DFT results

[DD-PBE0] tetragonal Ba2ZrTiO6 in #99: calculated widest gap near the Fermi level = 4.284 eV, calculated gap between filled and empty levels = 4.284 eV [lab value: Ba2ZrTiO6 (alloy, Pm-3m): band gap 3.3 eV (diffuse reflectance)]
[DD-r2SCANH] tetragonal Be2CuGaSe4 in #121: calculated widest gap near the Fermi level = 2.859 eV, calculated gap between filled and empty levels = 2.859 eV
[HSE] monoclinic GaAl4As2Sb3 in #8, substitutional P on the Sb site (PSb) (next to 4 Al), substitution level 1/18: calculated widest gap near the Fermi level = 1.437 eV, calculated gap between filled and empty levels = 1.437 eV
[optB88-vdW] Li2YScSe4 in P2/m, Hf substituting for Sc, 1 in 4: calculated widest gap near the Fermi level = 1.305 eV, calculated gap between filled and empty levels = 0.000 eV
[r²SCAN] rhombohedral KNa2LaCl6 in #146, substitutional Pb on the Na site (PbNa) (site 1 of 2), substitution level 1/6: calculated widest gap near the Fermi level = 3.120 eV, calculated gap between filled and empty levels = 1.414 eV
[HSE] LiBaAlF6 in P312, neutral Ne interstitial, 27-atom cell: calculated widest gap near the Fermi level = 9.395 eV, calculated gap between filled and empty levels = 9.395 eV
[HSE06+D3(BJ)] monoclinic ZrS2I2 in #12, neutral Zr-on-S antisite defect (ZrS) (site 1 of 2), periodic cell with 30 atoms (remark: doubtful): calculated widest gap near the Fermi level = 0.875 eV
[rev-vdW-DF2] monoclinic Be2HgZnS4 in #8: calculated widest gap near the Fermi level = 1.687 eV, calculated gap between filled and empty levels = 1.687 eV
[GW (G₀W₀@HSE06)] alpha-AgAlO2, substitutional Ga on the Al site (GaAl), substitution level 1/7: calculated widest gap near the Fermi level = 3.184 eV, calculated gap between filled and empty levels = 3.184 eV [lab value: undoped AgAlO2 (3-layer polytype, R-3m): band gap 3.2 eV (powder, diffuse reflectance)]
[RS-DDH] rhombohedral CsRb2YI6 in #146: calculated widest gap near the Fermi level = 6.110 eV, calculated gap between filled and empty levels = 6.110 eV
[r²SCAN] 3R-AgGaO2, substitutional Hf on the Ga site (HfGa), 25% Hf-doped: calculated widest gap near the Fermi level = 1.023 eV, calculated gap between filled and empty levels = 0.000 eV [lab value: undoped AgGaO2 (α, R-3m): band gap 2.4 eV]
[HSE] monoclinic ZrO2 in #14, substitutional Lu on the Zr site (LuZr), 25% Lu-doped: calculated widest gap near the Fermi level = 3.639 eV, calculated gap between filled and empty levels = 1.181 eV, net spin moment of the cell = 1 μB, largest spin moment on one atom = 0.751 μB [lab value: undoped ZrO2 (P21/c): band gap 5.5 eV]
[HSE] rhombohedral CrGaB2O6 in #148, substitutional N on the O site (NO), substitution level 1/24 (remark: doubtful): calculated widest gap near the Fermi level = 3.065 eV, calculated gap between filled and empty levels = 3.065 eV, net spin moment of the cell = 11 μB, largest spin moment on one atom = 2.888 μB
[HSE] cubic Mg2C in #225, substitutional Ag on the Mg site (AgMg), substitution level 1/16: calculated widest gap near the Fermi level = 1.570 eV, calculated gap between filled and empty levels = 0.000 eV
[WC] monoclinic Cd3HgZn3Te7 in #8, substitutional Al on the Zn site (AlZn) (site 2 of 3), substitution level 1/9: calculated widest gap near the Fermi level = 0.472 eV, calculated gap between filled and empty levels = 0.000 eV
[r²SCAN] rhombohedral Ca4MgSe5 in #166, neutral O interstitial (O_i), periodic cell with 30 atoms: calculated widest gap near the Fermi level = 2.497 eV, calculated gap between filled and empty levels = 2.497 eV